First-principles data

MS2 gives NbAg (P4/nmm) (+1% biaxial strain in the (001) plane, other dimensions held) a density of states within about 0.2 eV of the Fermi level of 0.758 states/eV per atom and a mean Fermi velocity of 4.102 10⁵ m/s.
DFT-PBE gives CdSnO3 (Cm) a volume of 13.3 Å³ per atom.
In experiments on MgZn2 (P63/mmc), the volume is 16.23 Å³/atom (diffraction). DFT-PBE predicts that C15 MgZn2 (started as Fd-3m) has a volume of 16.7 Å³ per atom.
WC gives LiCu2 (P-3m1) (on the lattice of LiAg2) a density of states within about 0.2 eV of the Fermi level of 0.357 states/eV per atom and a mean Fermi velocity of 8.789 10⁵ m/s.
DFT-PBE predicts that Pd2Na (P63/mmc) (+1.2% biaxial strain in the (0001) plane) has a volume of 18.6 Å³ per atom.
DFT (LDA) predicts that Li4TiO4 (Cmcm) (+6.75% shear strain between [001] and [010]) has a calculated smallest direct gap of 4.626 eV.
DFT-PBE predicts that Fe2Co3Ni3 (Pmmm) (+3% biaxial strain in the (001) plane) has a density of states within about 0.2 eV of the Fermi level of 0.827 states/eV per atom, a spin polarisation near the Fermi level of -56.98 % and a largest spin moment on one atom of 2.691 μB.
When WSi2 (I4/mmm) is measured, the volume is 13.48 Å³/atom (diffraction). LAK predicts that tetragonal WSi2 has a volume of 13.5 Å³ per atom.